Computed values

vdW-DF2 predicts that Ca2Ti2SnO8(110) surface (No. 12) (15.8 Å slab) has a calculated smallest direct gap of 2.912 eV.

r²SCAN gives BaZn (Pm-3m) a calculated band gap of 0.00 eV.

HSE06 predicts that Pd2Au2Ag3(100) surface (No. 12) (8.8 Å slab) has a calculated band gap of 0.00 eV.

MS1 gives a neutral Co monovacancy (VCo) (next to 2 Co and 10 Ir) in Ir5Co3 (No. 65) (32-site supercell, μ_Ir at the Ir-rich limit) (remark: doubtful: it includes the strain energy of another functional's geometry) an energy of formation of 2.48 eV.

r²SCAN predicts that K2BiSbS2Se2 (No. 8) has an effective mass of electrons of 0.24 m_e.

In experiments on bulk ZrO2 (monoclinic, P21/c), the smallest direct gap is 5.3 eV (electron energy loss spectroscopy). HSE06 predicts that orthorhombic-I ZrO2(010) surface (No. 61) (5.0 Å slab) has a calculated smallest direct gap of 5.299 eV.

r²SCAN+rVV10 gives Co3Cu2(10-11) surface (No. 166) (6.4 Å slab) a D(E) averaged from about 0.2 eV below to about 0.2 eV above EF of 0.634 states/eV per atom, a spin polarisation of the electronic states near the Fermi level of -53.66 % and a maximum local spin moment of 2.046 μB.

HSE12 predicts that the (0001) surface of VSn2 (P6222) (9.7 Å film) has a calculated band gap of 0.00 eV.

PBEsol predicts that a neutral Ga monovacancy (VGa) (next to 1 In and 3 Te) in a sheet of In2GaTeSe2 (36-atom simulation cell) (remark: doubtful) has a work function Φ of 5.38 eV.

r²SCAN gives Cu substituting for Au in CaPdAuAg (I-4m2) (1 in 8) a D(E) averaged from about 0.4 eV below to about 0.4 eV above EF of 0.270 states/eV per atom.

SevenNet-0 (machine-learned potential) gives TlHfS2F (No. 11) an E_f of -1.77 eV/atom.

MS-B86bl predicts that Sc2ZrN3(001) surface (No. 71) (4.8 Å slab) has a D(E) averaged from about 0.2 eV below to about 0.2 eV above EF of 0.328 states/eV per atom.

r²SCAN+SOC predicts that a neutral Ta monovacancy (VTa) (next to 1 Al, 6 Ta and 7 W) in Ta6W5Al (No. 12) (24-atom simulation cell) has a D(E) averaged from about 0.4 eV below to about 0.4 eV above EF of 0.752 states/eV per atom.

r²SCAN predicts that Mg4ZrAg5(110) surface (No. 123) (4.5 Å slab) has a mean nearest-neighbour distance of 2.815 Å, a film thickness measured between the outermost atomic centers of 2.698 Å and a shortest interatomic distance of 2.789 Å.

r²SCAN gives a Ni dopant on a Ge site (NiGe) in full-Heusler MnCo2Ge (1/8 substitution) a unit-cell parameter a of 5.680 Å, a mean distance between the dopant and its 8 nearest neighbours of 2.443 Å and a per-atom volume change ΔV/V0 of -0.278 %.

HSE06 gives beta-Co2As2O7(110) surface (No. 12) (9.9 Å slab) (remark: doubtful: the cells may differ in a second way, such as a distortion that only some of them made, so their differences needn't come from the stated change) an EA of 4.16 eV.

PBEsol gives the (110) surface of VPt (P4/mmm) (9.4 Å film) a work function Φ of 4.76 eV.

LDA predicts that LaYAl2(110) surface (No. 123) (20.6 Å slab) has a work function Φ of 3.28 eV.

optB88-vdW predicts that a neutral H interstitial in Sc6RuP2 (P31m) (27-atom cell, from the pure elements) (remark: doubtful: it includes the strain energy of another functional's geometry) has an energy of formation of -0.71 eV.

LDA+SOC gives a Ga dopant on a Sn site (GaSn) in MgAg2SnSe4 (No. 82) (1/4 substitution) a ΔE_sub of -0.09 eV.

r²SCAN predicts that a neutral Ta-on-Mo antisite in TaMo2 (I4/mmm) (27-atom cell, Ta-rich) has an energy of formation of -0.15 eV.

HISS predicts that a neutral Au-on-Br antisite defect (AuBr) (site 2 of 2) in Rb4AuBr3 (No. 65) (32-atom simulation cell) has a calculated widest band gap in the vicinity of the Fermi level of 3.839 eV and a calculated energy gap between occupied and unoccupied states of 3.839 eV.

PBEsol+DMFT predicts that Y2NiPdAs2 (No. 26) has a highest long-lived on-site d-electron moment in the paramagnetic (PM) phase of 0.043 μB, a largest unscreened (instantaneous) d-shell local moment of 0.963 μB and a quasiparticle mass enhancement factor m*/mb of 1.053.

r²SCAN gives Ni substituting for Cu in Cu2CdGeTe4 (I-42m) (1 in 8) (remark: doubtful) a total magnetic moment per cell of 0.407 μB and a maximum local spin moment of 0.369 μB.